Comparing methods with experiment: formation energy

β-ReO2
- measured: -449 kJ/mol, or -1.55 eV/atom (formation enthalpy, orthorhombic, 298 K)
- measured: -445.2 kJ/mol, or -1.538 eV per atom (formation enthalpy, at 298 K, by a solid-electrolyte electrochemical cell)
- calculated, DFT (PBEsol): -1.578 eV/atom
- calculated, r2SCAN+rVV10: -1.699 eV/atom
- calculated, r2SCAN meta-GGA: -1.644 eV/atom
- calculated, DFT-LDA: -1.882 eV/atom
- calculated, DFT (PBE): -1.461 eV/atom

CrSi2 (P6422)
- measured: -100.4 kJ/mol, or -0.3469 eV/atom (formation enthalpy, C40, 298 K)
- measured: -100.5 kJ/mol, or -0.3472 eV/atom (formation enthalpy, hexagonal, 298 K)
- measured: -23.1 kcal/mol, or -0.334 eV/atom (formation enthalpy, 298 K)
- calculated, DFT-LDA: -0.451 eV/atom
- calculated, MACE-MPA-0 (machine-learned potential): -0.316 eV/atom
- calculated, DFT (PBEsol): -0.47 eV/atom
- calculated, WC: -0.416 eV/atom
- calculated, DFT (PBE): -0.357 eV/atom
- calculated, PET-OMat-S (machine-learned potential): -0.336 eV/atom
- calculated, r2SCAN meta-GGA: -0.246 eV/atom
- calculated, SevenNet-0 (machine-learned potential): -0.41 eV/atom

orthoferrite SmFeO3 (Pnma)
- measured: -1367 kJ/mol, or -2.834 eV/atom (formation enthalpy, compiled experimental thermochemistry)
- measured: -1355 kJ/mol, or -2.809 eV/atom (formation enthalpy, 298.15 K, solid-state electrochemical cells and DSC)
- calculated, DFT (PBE): -2.378 eV/atom
- calculated, BLYP: -2.485 eV/atom
- calculated, HSE06 hybrid DFT: -2.726 eV/atom
- calculated, PBE0: -2.747 eV/atom
- calculated, DFT (PBEsol): -2.452 eV/atom
- calculated, r2SCAN meta-GGA: -2.788 eV/atom
- calculated, DFT-LDA: -2.678 eV/atom
- calculated, HSEsol: -2.804 eV/atom

lepidocrocite (FeO2H) (Cmcm)
- measured: -549.6 kJ/mol, or -1.424 eV/atom (formation enthalpy, powder, 298.15 K, acid-solution calorimetry)
- measured: -552 kJ/mol, or -1.43 eV/atom (formation enthalpy, lepidocrocite (γ))
- calculated, r2SCAN meta-GGA: -1.38 eV/atom
- calculated, r2SCAN+U+rVV10: -1.433 eV/atom
- calculated, r2SCAN+U: -1.428 eV/atom